[DFT (r2SCAN)] cubic Y₃MgN (space group Pm-3m) (remark: without LO-TO splitting): highest zone-center phonon frequency = 328 cm⁻¹
[SevenNet-l3i5 (machine-learned potential)] rhombohedral Sn₃AsO₄F₃ (space group R3) (remark: without LO-TO splitting): highest zone-center phonon frequency = 772 cm⁻¹
[HISS] Ca2SnO4 (space group Pbam), +3% biaxial strain in the (001) plane, other dimensions held (remark: without LO-TO splitting): highest zone-center phonon frequency = 630 cm⁻¹
[hybrid DFT (HSE06)] tetragonal ZnNaRb₂F₆ (space group I4/mmm), using the K₂NaZnF₆ cell parameters (remark: without LO-TO splitting): highest zone-center phonon frequency = 494 cm⁻¹
[DFT (PBEsol)] alpha-cristobalite germanium dioxide, +0.75% uniaxial strain parallel to [100] (remark: without LO-TO splitting): highest zone-center phonon frequency = 911 cm⁻¹ [observed: unstrained GeO2 (rutile-type, P42/mnm): highest zone-centre phonon = 873 cm⁻¹ (300 K, micro-Raman spectroscopy)]
[DFT (PBEsol)] TlBiF4 (space group P4/mmm) (remark: without LO-TO splitting): highest zone-center phonon frequency = 363 cm⁻¹
[DFT (r2SCAN)] CaSnF6 (space group P312) (remark: without LO-TO splitting): highest zone-center phonon frequency = 595 cm⁻¹
[DFT (PBEsol)] tetragonal AlCr₆Si (space group P4/mmm) (remark: doubtful; without LO-TO splitting): highest zone-center phonon frequency = 423 cm⁻¹
[MACE-MPA-0 (machine-learned potential)] monoclinic MgNi₄Sb (space group C2/m) (remark: doubtful; without LO-TO splitting): highest zone-center phonon frequency = 281 cm⁻¹
[DFT (r2SCAN)] TaAlPt4 (space group F-43m) (remark: without LO-TO splitting): highest zone-center phonon frequency = 304 cm⁻¹
[PET-OMat-S (machine-learned potential)] monoclinic PtTe₅ (space group P2/m) (remark: without LO-TO splitting): highest zone-center phonon frequency = 154 cm⁻¹
[vdW-DF] rhombohedral magnesium telluride (space group R-3m), +2% [11-20] uniaxial strain, lateral dimensions fixed (remark: without LO-TO splitting): highest zone-center phonon frequency = 232 cm⁻¹